DFT results

ordered GeZr<sub>0.5</sub>Hf<sub>0.5</sub>O<sub>3</sub> (Pmm2, No. 25) by DFT-LDA => calculated min. direct gap 1.870 eV
ordered Ta<sub>0.75</sub>Nb<sub>0.25</sub>Co<sub>2</sub> (R3m, No. 160), without spin polarization by r2SCAN meta-GGA (remark: doubtful: it includes the strain energy of another functional's geometry) => energy relative to the ferromagnetically initialized state 101.9 meV per Co atom
cinnabar (HgS) by r²SCAN+D3(BJ) => average volume per atom 24.1 Å³ per atom; vs measured: volume 23.55 Å³/atom (diffraction)
ordered Sr<sub>0.5</sub>Ca<sub>0.5</sub>TiO<sub>3</sub> (Fm-3m, No. 225) by SCAN => E<sub>form</sub> -3.49 eV atom⁻¹
Mo<sub>4</sub>W<sub>2</sub>TaTi (P4/mmm, No. 123) by EAM (force field) => Voigt–Reuss–Hill shear modulus 108.7 GPa, Hill Young's modulus E<sub>H</sub> 285.2 GPa, elastic modulus C<sub>11</sub> 401.8 GPa, elastic modulus C<sub>12</sub> 172.1 GPa, elastic modulus C<sub>13</sub> 185.2 GPa, elastic modulus C<sub>33</sub> 385.3 GPa
ordered W<sub>0.75</sub>Mo<sub>0.25</sub>S<sub>2</sub>, 2D sheet, -1% in-plane uniaxial strain perpendicular to the shortest lattice vector by DFT (PBEsol) => mean nearest-neighbour (NN) spacing 2.390 Å, z<sub>max</sub> − z<sub>min</sub> of the atomic positions 3.141 Å, shortest Mo nearest-neighbour distance 2.389 Å, distance from molybdenum to the furthest atom in its first coordination sphere 2.397 Å, transverse in-plane strain ε<sub>trans</sub> 0.218 %
Bi2FeAlO6 (Pmm2), +2% biaxial strain in the (001) plane, other dimensions held by r²SCAN+rVV10 (remark: not the ground state) => highest spin moment of any atom 4.054 μB
BiSb<sub>3</sub>Se<sub>2</sub>Te<sub>4</sub> (R3m, No. 160), +1% (0001) biaxial strain by PBE+D3(BJ) (remark: doubtful: the gap is so narrow that the bands may be crossed or inverted) => calculated min. direct gap 0.054 eV
Sc<sub>3</sub>InZn<sub>2</sub>O<sub>8</sub> (R-3m, No. 166) by r2SCAN meta-GGA => calculated band gap 3.52 eV
Ti2VCN2 (P-3m1) by PET-OMat-S (machine-learned potential) => average volume per atom 9.5 Å³ per atom
Cd2SeTe (R3m) by DFT (PBEsol) (remark: without LO-TO splitting) => top zone-centre optical mode 176 cm⁻¹
InLiO<sub>2</sub> (P-6m2, No. 187), P = 4 GPa, initial space group P-6m2 by PBE0@PBE => calculated band gap 2.63 eV; vs measured: InLiO2 (tetragonal, I41/amd) at ambient pressure: band gap 4.0 eV (powder, UV-vis diffuse reflectance)